Simulation summary

PBEsol gives BaScGeF in P4/nmm a mean atomic volume of 24.4 Å3/atom.

As measured, PbCl4 (C2/c) has a volume of 30.40 Å³/atom (150 K, diffraction). r2SCAN+D3(BJ) gives monoclinic PbCl4 in C2/c, no. 15 a mean atomic volume of 30.4 Å3/atom.

When unstrained MnNi (Pm-3m) is measured, the volume is 13.23 Å³/atom (diffraction). PET-OMat-S (machine-learned potential) gives CsCl-type MnNi (-0.8% strain applied along the [110] axis) a mean atomic volume of 12.3 Å3/atom.

r2SCAN gives orthorhombic BeHF in I2_12_12_1, no. 24 ((100) in-plane biaxial strain of -2%) a mean atomic volume of 10.0 Å3/atom.

HSE06 gives rhombohedral ordered RhAsSe0.75S0.25 in R3, no. 146 a mean atomic volume of 17.1 Å3/atom.

r2SCAN predicts that AlIn2Se2S2 in C2/m has a mean atomic volume of 22.1 Å3/atom.

PET-OMAD-S (machine-learned potential) gives tetragonal InIr2Ta in I4/mmm, no. 139 a mean atomic volume of 16.0 Å3/atom.

PBEsol+U+D3(BJ)-ATM gives cubic ZrMg6O8 in Fm-3m, no. 225 a mean atomic volume of 10.3 Å3/atom.